Simulation summary

Compound, Space group, System, Functional, Result, experiment
ZrTi₂O, No. 65, -, LDA, ΔH_f -1.7 eV/atom, -
Nb2Ge3, I4/mmm, -, r2SCAN+SOC, ΔH_f -0.2 eV/atom, -
Rh₅Ge₃, No. 65, -, r²SCAN, volume per atom 14 A^3/atom, -
HfTiN₂S, No. 107, +1% equibiaxial strain in (001), PET-OMAD-S (machine-learned potential), lowest ω_opt(Γ) (< 0 if imaginary) 64.35 cm^-1, -
V₂TaSn, No. 63, -2.25% equibiaxial strain in (001), rev-vdW-DF2, average DOS within approximately ±0.2 eV of the Fermi level 0.925 states/eV per atom, -
vacancy-ordered double perovskite rubidium hexachlorotitanate, No. 225, -, HSE06, theoretical band gap 3.5 eV, -
LiYS₂, No. 166, -, r²SCAN, density 3.252 g/cm^3; average distance from each atom to its closest neighbor 2.734 Å; cell parameter a 3.909 Å; unit-cell edge length c 18.52 Å; ⟨d⟩ from the Li site to its 6 NNs 2.735 Å, "a = 3.898, c = 18.56 Å"
Ca₂SnSe₄, No. 55, -, PBEsol, elastic Debye temperature θ_D 258.0 K, -